| Crystal | Space group | System | observed | Method | Remark | Volume per atom [Å^3/atom] |
|---|---|---|---|---|---|---|
| monoclinic In2O3 (indium oxide) | C2/m | - | In2O3 (R-3c): volume 12.61 Å³/atom (diffraction) | PBE0 | - | 12.2 |
| orthorhombic NbTa2AsP2 | Amm2 | under uniaxial strain of -3% in the [001] direction | - | TM | - | 15.9 |
| rhombohedral ordered MgSe0.5Te0.5 | R3m | ε_biax = -1.2% in the (0001) plane | - | DFT (r2SCAN) | - | 29.3 |
| LaRu2Ge2N | Fmmm | - | - | DFT-PBEsol | - | 17.1 |
| orthorhombic Ti2ZrSiO8 | Cmmm | - | - | rigid-ion Morse (force field) | - | 10.5 |
| tetragonal CuLiAuPSe4 | I-4 | - | - | DFT-PBEsol | - | 21.7 |
| cubic GaBa2SbO6 | Fm-3m | - | - | hybrid DFT (HSE06) | - | 13.0 |
| Ga3Al2AsN2P2 | Cm | - | - | PET-OMAD-S (machine-learned potential) | - | 16.3 |
| hexagonal SnCuLa3Se7 | P63 | under uniaxial strain of -4.5% in the [11-20] direction | - | PET-MAD-S 1.6+D3(BJ) (machine-learned potential) | doubtful | 25.7 |
| tetragonal NbHfCN | P4/mmm | - | - | PET-OMAD-S (machine-learned potential) | - | 11.3 |
| monoclinic ordered In0.25Ga0.25Al0.5Sb | C2/m | - | - | DFT (r2SCAN) | - | 24.8 |
| tetragonal MnBaGe | P4/nmm | pressure: 2 GPa | MnBaGe (P4/nmm) at ambient pressure: volume 26.73 Å³/atom (diffraction) | DFT (r2SCAN) | doubtful: it relaxed to a cell whose proportions differ from the given one's by over 8% | 29.2 |